First-principles data

1. Ge$_{3}$HfO$_{8}$ [Immm], +1.5% uniaxial strain along [010]: PET-MAD-S 1.6 (machine-learned potential) volume 10.3 Å³/atom
2. Nb3Ir3SnGeSi2 [Pm]: r²SCAN DOS near E$_{F}$ (about ±0.2 eV) 0.576 states/eV per atom
3. ZrHf [Cmmm]: PET-OMat-S (machine-learned potential) volume 22.6 Å³/atom
4. InAgPt$_{6}$ [P4/mmm], -1% biaxial strain in the (110) plane: PBEsol DOS near E$_{F}$ (about ±0.2 eV) 0.866 states/eV per atom, strain-induced change in total energy 2.801 meV per atom, half-trace of the in-plane stress tensor (compression negative) -2.756 GPa
5. Pb3Hf2S7 [I4/mmm]: r²SCAN (remark: doubtful: it includes the strain energy of another functional's geometry) E$_{f}$ -1.06 eV atom⁻¹
6. Al$_{4}$P$_{2}$AsSb [Pmm2]: GFN1-xTB (tight binding) (remark: without LO-TO splitting) top zone-centre optical mode 409 cm^-1
7. Mo3W5N8 [C2/m]: MACE-MPA-0 (machine-learned potential) volume 9.9 Å³/atom
8. SnO, ultrathin sheet: RPBE ionisation energy 4.82 eV
9. PdFe [P6$_{3}$/mmc]: EAM (force field) (remark: without LO-TO splitting) top zone-centre optical mode 240 cm^-1
10. CuMgPBr [Pmm2], on the lattice of MgCuPI: PBE theoretical bandgap energy 0.00 eV
11. ScOBiS$_{2}$ [P4/nmm]: MACE-MPA-0+D3(BJ) (machine-learned potential) (remark: without LO-TO splitting) top zone-centre optical mode 535 cm^-1
12. Ca [P6$_{3}$/mmc]: PBEsol volume 40.7 Å³/atom; vs experiment: Ca (Fm-3m): volume 43.34 Å³/atom (diffraction)